First-principles data

DFT (r2SCAN) predicts that Zn2SiO4 (space group I-42m, No. 121) has a cell volume per atom of 12.3 Å^3/atom. In experiments on Zn2SiO4 (R-3), the volume is 12.46 Å³/atom (diffraction). DFT (r2SCAN) gives W-phase YMgZn2 a cell volume per atom of 19.5 Å^3/atom. DFT (r2SCAN) predicts that Mg13GeO12 (space group R-3m, No. 166) has a cell volume per atom of 9.9 Å^3/atom. DFT (r2SCAN) gives K3Ga2N3 (space group Cmcm, No. 63) a cell volume per atom of 23.3 Å^3/atom. DFT (r2SCAN) gives Fe3RuO6 (space group R3, No. 146) a cell volume per atom of 10.1 Å^3/atom. r2SCAN+rVV10 gives Na4SnGeBr2Cl6 (space group P1, No. 1) a cell volume per atom of 25.8 Å^3/atom. r2SCAN+U predicts that CaMn4O5 (space group P-1, No. 2) has a cell volume per atom of 11.5 Å^3/atom. r2SCAN+U predicts that chalcocyanite (CuSO4) has a cell volume per atom of 11.3 Å^3/atom. In experiments on it, the volume is 11.30 Å³/atom (diffraction).